First-principles data

Crystal, Symmetry, Case, experimental value, Functional, Remark, Result
PdSnS2, R-3m, on the lattice of PdSnSe2, -, DFT (LDA), -, density of states within about 0.2 eV of the Fermi level 0.719 states/eV per atom; mean Fermi velocity 5.500 10⁵ m/s
Mg1 Pb1 Sb4 Si2, "I-4, No. 82", -, -, hybrid DFT (HSE06), doubtful: it includes the strain energy of another functional's geometry, energy of formation 0.10 eV/atom
Bi1 O6 Sb1 Sn1 Sr1, "R3, No. 146", -, -, DFT (PBEsol), -, mean electronic relative permittivity 5.679; long-wavelength refractive index (mean over directions) 2.383; birefringence (extraordinary less ordinary index) -0.098
Al1 In5 P6, "R3, No. 146", -, -, DFT (r2SCAN), -, volume 24.8 Å³/atom
CuCN, R3m, -, -, HSE06+D3, -, computed band gap 4.18 eV
Hf1 Mo1 Rh1 Zr1, "P4mm, No. 99", -, -, DFT (PBEsol), -, energy of formation -0.48 eV/atom
Cd2 Cs2 S1 Se2, "C2/m, No. 12", under biaxial strain of -2% in the (100) plane, -, GW (G0W0@r²SCAN), -, computed band gap 2.69 eV
Hg2 Mg1 S3, "Cc, No. 9", uniaxial strain ε = +3.6% along [010], -, DFT (LDA), -, computed band gap 0.41 eV
Ba1 O1 Sn1 Sr2, "P4/mmm, No. 123", -, -, MACE-MPA-0 (machine-learned potential), -, lowest optical phonon at the zone centre (negative if imaginary) 55.00 cm⁻¹
C3 Ge3 Sn2, "Fmm2, No. 42", -, -, DFT (r2SCAN), -, density 6.215 g/cm³; mean distance to the nearest neighbour 2.123 Å; lattice constant a 7.142 Å; lattice constant b 7.240 Å; lattice constant c 10.15 Å; mean distance from the Sn site to its 3 nearest neighbours 2.217 Å
Ag2 Pt3, "P-3m1, No. 164", -, -, DFT (r2SCAN), -, density of states within about 0.2 eV of the Fermi level 0.736 states/eV per atom
N1 Sc2 Zn1 Zr1, "P4/mmm, No. 123", -, -, PET-OMat-S (machine-learned potential), -, elastic constant C44 75.28 GPa; Poisson's ratio (Hill average) 0.204; longitudinal speed of sound in a polycrystal 6.746 km/s; transverse speed of sound in a polycrystal 4.113 km/s; elastic Debye temperature 523.7 K
Ag1 Cl6 Cs1 Fr1 Tl1, "F-43m, No. 216", -, -, PET-MAD-S 1.6 (machine-learned potential), -, bulk modulus 35 GPa
Hf2ZnGa5, Cmmm, -, -, hybrid DFT (HSE06), -, energy of formation -0.35 eV/atom
CoSn2, I4/mcm, -, volume = 18.42 Å³/atom (diffraction), HSEsol+SOC, -, volume 17.2 Å³/atom
Cd1 Fe1 Pt2, "P4/mmm, No. 123", -, -, SOGGA, -, lowest optical phonon at the zone centre (negative if imaginary) 85.21 cm⁻¹
C6 K2 Ru1 Ti1, "Fm-3m, No. 225", -, -, DFT (PBEsol), -, energy of formation 1.60 eV/atom
Al1 Ga2 In1 P3 Sb1, "Cm, No. 8", -, -, hybrid DFT (HSE06), -, mean distance from In to its 4 nearest neighbours 2.586 Å; mean distance from Ga to its 4 nearest neighbours 2.460 Å
Si1 Zn3, "Pmmm, No. 47", -, -, hybrid DFT (HSE06), -, computed band gap 0.00 eV
La3 S12 Sc4 Y1, "Pm, No. 6", -, -, DFT (r2SCAN), -, volume 22.5 Å³/atom
La1 Na2 S3 Sc1 Se1, "Pm, No. 6", -, -, DFT (PBEsol), without LO-TO splitting, top optical phonon 274 cm-1
Mo1 Pt1 Rh1 W1, "Pmmm, No. 47", -, -, WC, -, computed band gap 0.00 eV
Ba2CdH6, Fm-3m, -, -, PBEsol+D3(BJ), -, mean electron mass 0.36 m_e
Ba1 Cd1 O8 S2, "R-3, No. 148", in the unit cell of BaMgS2O8, -, DFT (PBEsol), -, lowest optical phonon at the zone centre (negative if imaginary) 94.11 cm⁻¹; mean electronic relative permittivity 3.105; long-wavelength refractive index (mean over directions) 1.762; birefringence (extraordinary less ordinary index) -0.021
In4 S1 Se2 Te1, "Cm, No. 8", -, -, HSE06+D3(BJ), -, volume 28.9 Å³/atom
K1 Na2 P1 S4, "I-42m, No. 121", -, -, hybrid DFT (HSE06), -, computed smallest direct gap 3.763 eV; hole mass (harmonic mean over directions) 1.566 m_e
Hf3 Nb1 Ni2, "Fmm2, No. 42", -, -, DFT (r2SCAN), without LO-TO splitting, top optical phonon 251 cm-1
B4 Y1 Zr1, "P6/mmm, No. 191", superlattice period 1 + 1, -, DFT (PBEsol), -, volume 10.9 Å³/atom
Br4 Cl2 Na1 Rb1 Te1, "C2, No. 5", -, -, DFT (PBEsol), without LO-TO splitting, top optical phonon 247 cm-1
PbB2SnO6, R-3, "+3% uniaxial strain along [0001], other dimensions held", -, r²SCAN0+SOC, -, computed band gap 5.86 eV
H6 Na2 Pd1, "Fm-3m, No. 225", uniaxial strain ε = +2% along [001], -, DD-r²SCANH, -, computed smallest direct gap 5.949 eV
2H-ZnS, -, uniaxial strain ε = +1.2% along [11-20], -, MS-PBEl, -, "energy relative to the unstrained cell 5.914 meV/atom; uniaxial stress, positive in tension 0.843 GPa"